Simulation summary

We ran DD-r2SCANH with spin-orbit coupling on Be2SeTe (space group I-42d) and found that its bandgap difference (lowest direct − fundamental, DD-r2SCANH) is 0.00 eV. We ran DFT (PBEsol) on the (001) face of Ni-Cd-Zn-Al compound Ni3CdZn2Al12 (space group P4/mmm) (without spin polarization) and found that its work function is 3.89 eV. We ran HSE06 hybrid DFT on Ag2CdSnS4 (space group I-4) and found that its calculated electronic band gap is 1.47 eV. When LiNbO3 (lithium niobium oxide) (space group P6_3) is calculated with HSE06 hybrid DFT, the volume is 9.9 Å3/atom. Experimentally, LiNbO3 (R3c) has a volume of 10.62 Å³/atom (293 K, diffraction). When Ba4CsO16Sb3Sn2 (space group P4/mmm) (temperature: 300) is calculated with Boltzmann equation in PET-MAD, on a structure that the potential relaxed and DFT didn't, the MLIP-BTE ⟨κ_lat⟩ at 300 K is 3.07 W/m-K, the phonon thermal conductivity in the direction of highest conductivity at 300 K from Boltzmann transport calculations with an ML potential is 4.33 W/m-K, the min. principal κ_L (300 K, BTE, MLIP) is 0.55 W/m-K, the κ_L anisotropy (max/min) at 300 K from the phonon BTE with an ML potential is 7.90, the Tr(κ_L)/3 of the isotope-pure crystal at 300 K from the phonon Boltzmann equation with an ML interatomic potential is 3.09 W/m-K and the phonon ⟨Γ/ω⟩ at 300 K (MLIP, BTE) is 3.02 %. When CaCdO2 (calcium cadmium oxide) (space group R-3m) is calculated with r2SCAN meta-GGA, the rigidity modulus is 60 GPa and the elastic modulus is 156 GPa. We ran r2SCAN meta-GGA on KAuO2 (potassium gold oxide) (space group Pmmm) and found that its volume is 15.9 Å3/atom. Experiment gives it a volume of 15.75 Å³/atom (diffraction). When Ba2C6F5Sr (space group P-6m2) (compare: mixture) is calculated with DFT (PBEsol), the volume calculated with the PBEsol functional is 13.00 Å3/atom and the E_f (PBEsol) is -2.099 eV/atom. We ran r2SCAN meta-GGA on the Ca-La-In compound Ca3La3In2 (space group R-3m) and found that its maximum magnetic moment on an individual atom is 0.25 μB, its saturation magnetisation μ_0M_s is 0.00 T, its absolute value of the spin polarization at E_F is 0.00 % and its energy change from FM to the most stable non-FM ordering is -4 meV per magnetic atom. We ran r2SCAN meta-GGA on the (112) surface of Fe3Rh (space group I4/mmm) and found that its E_surf is 2.27 J m⁻². When rhombohedral BaBiO3 (space group R-3) is calculated with HSE06 hybrid DFT, the calculated smallest valence-to-conduction band separation at the same k-point is 1.82 eV. When Sr6PbFe4O10Br4Cl2 (space group P-4m2) (couplings: orders-hse06, transition: Néel, kelvin: 300) is calculated with HSE06 fit to orders, Monte Carlo (remark: classical, and 631 K with the quantum factor), the Néel temperature T_N from a fit to HSE06 energies of magnetic orderings is 451 K. When CdZnMo2N4 (cadmium zinc molybdenum nitride) (space group P-3m1) is calculated with HSE06 with spin-orbit coupling, the calculated electronic band gap is 0.28 eV. When BeLi2O4Si (space group I-4) (temperature: 300, mass of: Be, mass: 183.8) is calculated with Boltzmann equation in r2SCAN, with Be's mass set to 183.8, the average lattice thermal conductivity at 300 K (BTE, r2SCAN) with the atomic mass of one element changed is 17.94 W/m-K, the maximum directional κ_L at 300 K from the r2SCAN phonon Boltzmann transport equation with one element's mass modified is 20.42 W/m-K, the κ_lat along the lowest-conductivity axis (T = 300 K, BTE, r²SCAN, mass of one atomic species changed) is 16.70 W/m-K, the κ_lat anisotropy ratio (max/min) at 300 K from the r2SCAN phonon BTE with mass substitution on a single element is 1.22, the mean phonon thermal conductivity of the isotopically pure crystal at 300 K from the Boltzmann transport equation in r2SCAN, with the mass of one element altered is 18.10 W/m-K and the r²SCAN BTE mode-averaged phonon linewidth normalized by frequency at 300 K with mass substitution on one element is 1.08 %. We ran r2SCANh on GeWO5 (space group P-1) and found that its formation energy from the elements is -2.01 eV/atom. We ran r2SCAN+rVV10 on the (101) surface of AlGe8Sb (space group Imm2) (remark: may be polar) and found that its E_surf is 1.12 J m⁻². When CaMnB4 (calcium manganese boride) (space group Pbam) is calculated with r2SCAN meta-GGA, the spin-phonon shift at the Brillouin zone centre is 52 cm^-1 and the min ω_opt(Γ) over both magnetic orders is 157 cm^-1. When BaNi4F12 (barium nickel fluoride) (space group Im-3) is calculated with r2SCAN, from the optical spectrum, the ħω_p (Drude) is 2.51 eV. We ran HSE06 hybrid DFT on CdSiSb2 (space group I-42d) and found that its calculated electronic band gap is 0.94 eV. When Br3Cl3LiNaSn2 (space group R3) is calculated with r2SCAN+rVV10, the minimum optical phonon frequency at q = 0 is 48 cm^-1, the ω_max(Γ) with LO–TO splitting is 292 cm^-1 and the mean polar phonon frequency is 80 cm^-1. We ran r2SCAN meta-GGA on the (110) surface of SrCa2PbSe3S (space group P4/mmm) and found that its E_surf is 0.50 J m⁻². When Li2CdSnS4 (space group Pmn21) (no spin) is calculated with r2SCAN+rVV10, the formation energy from the elements is -1.01 eV/atom. We ran r2SCAN+rVV10 on the AsAu3S3 (110) surface (space group P-43m) (remark: may be polar) and found that its E_surf is 0.47 J m⁻². We ran r2SCAN meta-GGA on V2Mn5Co2Al3 (space group P-3m1) and found that its net magnetic moment μ is 0.19 μB/atom. When the Ag-Ga-Al compound Ag2GaAl2 (space group R-3m) is calculated with r2SCAN meta-GGA, the net magnetic moment μ is 0.00 μB/atom. When CsCu2Br3 (cesium copper bromide) (space group Cmcm) is calculated with r2SCAN+rVV10, the calculated electronic band gap is 1.88 eV. Experimentally, CsCu2Br3 (Cmcm) has an optical gap of 3.89 eV (powder, photoluminescence excitation peak at room temperature). We ran r2SCAN+rVV10 on O6STi2Tl6 (space group C2/m) and found that its volume is 21.9 Å3/atom. We ran r2SCAN meta-GGA on HfNb11In2Sb2 (hafnium niobium indium antimonide) (space group Fmm2) and found that its Allen-Dynes logarithmic average frequency ω_ln calculated with the r2SCAN functional is 12.8 meV, its clean-limit London penetration depth (r2SCAN) is 132 nm, its ξ_0 (clean limit, r2SCAN) is 3 nm, its r2SCAN superconducting gap anisotropy on the Fermi surface is 26 % and its λ⟨ω²⟩ (r2SCAN) is 447 meV². We ran r2SCAN+U on MnPdPt2O6 (manganese palladium platinum oxide) (space group R3) and found that its calculated density is 9.22 g/cc and its energy above the lowest-energy combination of other phases is 162 meV/atom. When the Cs2MgO6P2 (01-12) surface (space group R-3m) is calculated with r2SCAN+rVV10, the E_surf is 0.49 J m⁻². We ran rev-vdW-DF2 on AsPSi2 (space group P-6m2) and found that its calculated density is 3.08 g/cc and its energy above the lowest-energy combination of other phases is 26 meV/atom. When the Mo-Zn-Ga compound MoZn2Ga (space group P4/mmm) is calculated with r2SCAN meta-GGA, the calculated density is 8.59 g/cc, the energy above the lowest-energy combination of other phases is 86 meV/atom, the cohesive energy is 2.89 eV/atom and the total density of states (TDOS) at E_F is 0.49 per eV per atom.